DFT results

ordered W₀.₂₅Mo₀.₇₅Se₀.₂₅Te₁.₇₅ in Pm, no. 6 | vdW-DF2 | near-Fermi-level density of states (DOS, window half-width ≈ 0.4 eV) 0.329 states/eV per atom
ordered In₀.₅Ga₀.₅S in P6̄m2, no. 187, (0001) biaxial strain, ε = +2% | PBE+D3(BJ) | effective mass of electrons 0.14 m_0
MgSiO3 in R32 | r2SCAN | effective mass of electrons 0.39 m_0
ScH₂F in P4/mmm, no. 123 | PET-MAD-S 1.6 (machine-learned potential) | elastic stiffness coefficient c44 15.66 GPa
SbFeO₂F₂ in C2/c, no. 15 | PBEsol (remark: doubtful) | direction-averaged hole mass mh (harmonic mean) 1.008 m_0
L10 platinum manganese, (001) biaxial strain, ε = +3% | PBE | net magnetization 0.00 μ_B/atom
YFe₃ in R3̄m, no. 166, (0001) biaxial strain, ε = -2.4% | PBE | near-Fermi-level density of states (DOS, window half-width ≈ 0.4 eV) 1.026 states/eV per atom | near-EF spin polarization -15.54 % | largest on-site spin moment 2.180 μB | energy relative to the unstrained structure 11.24 meV/atom | mean biaxial stress (tension positive) -5.047 GPa; vs experimental value: unstrained YFe3 (R-3m): ordered moment 1.77 μB (polycrystal, for Fe, 2 K, mean over Fe sites)
ordered Mg₀.₈Hg₀.₂O in R3̄m, no. 166 | PBEsol | effective mass of electrons 0.36 m_0
ordered GeS₀.₂₅Se₀.₂₅Te₀.₅, ultrathin sheet, +0.8% equibiaxial in-plane strain | HSE06@PBE | electron affinity 3.49 eV
PbZnSSe in P3m1, no. 156 | PBEsol | formation energy from the elements -0.47 eV per atom
cadmium titanate in R3c, no. 161 | PBE+U | volume 11.6 Å³/atom; vs experimental value: CdTiO3 (Pna21): volume 11.03 Å³/atom (diffraction)
LuPO4 in I41/amd, on the lattice of LaPO4 | PBE0+D3(BJ)-ATM | calculated direct band gap 6.963 eV
ordered Si₀.₅Ge₀.₂₅Sn₀.₂₅ in Pm, no. 6, (010) biaxial strain, ε = +3% | GFN1-xTB (tight binding) | volume 24.4 Å³/atom
BiSbTe₃, ultrathin sheet | PBE | direction-averaged hole mass mh (harmonic mean) 0.521 m_0
rhodium in P6₃/mmc, no. 194 | vdW-DF-cx | near-Fermi-level density of states (DOS, window half-width ≈ 0.2 eV) 1.502 states/eV per atom | average electron speed at the Fermi level 4.106 10⁵ m/s
tetragonal perovskite barium titanate, (001) biaxial strain, ε = -0.5% | r2SCAN | calculated VBM–CBM gap 2.37 eV; vs experimental value: unstrained BaTiO3 (tetragonal, P4mm): band gap 3.3 eV
ordered Mg₀.₆Zn₀.₄O in I4/mmm, no. 139, pressure: 10 GPa | PBE+D3 | volume 9.1 Å³/atom
In₂YAlN₄ in I4̄2m, no. 121 | HSE06@PBE | calculated VBM–CBM gap 2.09 eV
cadmium sulfide in P6̄m2, no. 187 | r2SCAN+D3(BJ) | volume 20.5 Å³/atom; vs experimental value: CdS (F-43m): volume 24.81 Å³/atom (diffraction)
high quartz (silica), (101̄0) plane strained biaxially by +2.4%, remaining dimensions unchanged | non-SCC DFTB (tight binding) | energy relative to the unstrained structure 15.41 meV/atom | mean biaxial stress (tension positive) 7.598 GPa
eskolaite (chromia), (112̄0) biaxial strain, ε = +1% | r2SCAN (remark: doubtful) | direction-averaged hole mass mh (harmonic mean) 3.058 m_0
Ni8GeSi3 in Pm, -3.6% uniaxial strain along [001] | PBEsol (remark: doubtful) | energy relative to the unstrained structure 11.01 meV/atom | σ (uniaxial, tension positive) -9.334 GPa
Mg5Zn3O8 in R3m | PBEsol | lattice parameter a 2.997 Å | unit cell dimension c 58.55 Å | ρ 4.875 g/cc | nearest-neighbor distance averaged over all atoms 2.111 Å | shortest bond length from Mg to its first coordination sphere 2.098 Å | longest Mg–neighbour distance in the first coordination sphere 2.114 Å
In2Ga2S2TeSe in P3m1 | PBE+D3(BJ) | volume 26.6 Å³/atom